[DFT-PBE] rhombohedral WCrMg₂O₆ (R3): theoretical density = 5.88 g/cm³, atomization energy per atom = 5.67 eV/atom, DOS at the Fermi level = 0.22 per eV per atom
[DFT-r2SCAN] tetragonal Hf₂ScLiN₄ (I4̄m2): G-modulus = 159.7 GPa, modulus of elasticity in tension = 384 GPa
[HSEsol] monoclinic CdMgPN₃ (Cc): formation energy = -0.68 eV/atom
[DFT-r2SCAN] hexagonal Au₂Pt₃Ba (P6/mmm): formation energy = -0.56 eV/atom
[DFT-PBEsol] monoclinic Be₅Ni₂Co₂Ti₃ (C2/m): net magnetization = 0.00 μ_B/atom
[r2SCAN+U] monoclinic MnNaGe₂O₆ (C2/c): energy above hull after full Na removal = 122 meV/atom
[r2SCAN with spin-orbit coupling] KCaBi (Pnma): r²SCAN spin-splitting energy ΔE at the VBM = 0.000 meV, Rashba spin-orbit coupling strength at the top of the valence band in r2SCAN = 0.00 eV Å, conduction-band-edge spin splitting calculated with r²SCAN = 0.000 meV, CBM Rashba splitting parameter calculated with r²SCAN = 0.00 eV Å, valley splitting Δv of the valence band edge at the r²SCAN level = 0.000 meV
[DFT-r2SCAN] LiClO2 (P42/ncm): volume per atom = 14.3 A^3/atom; vs experiment: volume 14.35 Å³/atom (293 K, diffraction)
[DFT-r2SCAN] tetragonal Mg₃SiS₄Br₂ (I4₁/amd): formation energy = -1.03 eV/atom
[DFT-r2SCAN] orthorhombic FePa₂Si₃ (Imm2): formation energy = -0.52 eV/atom
[DFT-PBE] cubic Pt₂ZrSc (Fm3̄m): formation energy = -1.07 eV/atom
[DFT-PBE] cubic NdN (Fm3̄m): formation energy = -1.32 eV/atom; vs experiment: formation enthalpy -73 kcal/mol (NaCl type)